Computed values

rhombohedral Co2CuO4 [R3m], +2% uniaxial strain along [0001] by MACE-MPA-0 (machine-learned potential) => volume 10.1 Å³ per atom
cubic MnTe [Fm-3m], spins ferromagnetic by PBEsol => volume 21.8 Å³ per atom; vs observed: MnTe (P63/mmc): volume = 25.70 Å³/atom (300 K, diffraction)